DFT results

At the DFT (PBEsol) level, monoclinic Ni₃AuCu₂Sn₂ (Pm) ((001) plane strained biaxially by +2.4%) shows a volume per atom of 14.1 Å³/atom.

According to DFT (PBEsol), tetragonal Ba₂ZrTiO₆ (P4/mmm) (under uniaxial strain of +1.5% in the [110] direction) has a cell length a of 4.122 angstrom, a c lattice constant of 8.104 angstrom, a D_calc of 6.147 g/cc, a mean nearest-neighbour distance of 2.176 angstrom, a min. Ba–1NN distance of 2.831 angstrom and a longest Ba bond length in the first coordination shell of 2.951 angstrom.

Measurements on CdCr2S4 (Fd-3m) find a volume of 19.05 Å³/atom (diffraction). At the DFT (PBE) level, spinel CdCr2S4 (Fd-3m) shows a volume per atom of 19.6 Å³/atom.

In experiments on ReB2 (P63/mmc), the melting point is 2673 K (thermal analysis). According to r2SCAN meta-GGA, hexagonal ReB2 (P63/mmc) has an average DOS within approximately ±0.2 eV of the Fermi level of 0.195 states/eV per atom and a temperature of fusion (T_fus) of 2542 K.

According to r2SCAN meta-GGA, Fe2Co3Pt3 (P-4m2) (+2.4% uniaxial strain along [001]) has a computed bandgap energy of 0.00 eV.

At the DFT (PBE) level, tetragonal MnFePt₆ (P4/mmm) shows a total magnetic moment per atom of 1.10 μ_B/atom.

At the SCAN level, a sheet of PbBi2Se4 (+3% uniaxial strain in its plane, at right angles to a shortest lattice vector) shows an electron affinity of 5.19 eV.

According to PBE+D3(BJ), 2H-cadmium(II) iodide has a ΔE (vs. R3m phase) of -1.65 meV atom⁻¹.